Calculated properties

[optB86b-vdW] cubic NbNi2Sn (Fm-3m): longitudinal sound velocity = 4.99 km s⁻¹, shear sound velocity = 2.02 km s⁻¹, characteristic Debye temperature Θ = 267 K [measured: Debye temperature = 206 K (Heusler)]
[MS2] C40 chromium disilicide: cell volume per atom = 12 Å^3/atom [measured: volume = 12.02 Å³/atom (diffraction)]
[rev-vdW-DF2] calomel (mercurous chloride): cell volume per atom = 28 Å^3/atom [measured: volume = 27.35 Å³/atom (diffraction)]
[optB88-vdW] cyanospinel potassium tetracyanomercurate: cell volume per atom = 24 Å^3/atom [measured: volume = 23.61 Å³/atom (diffraction)]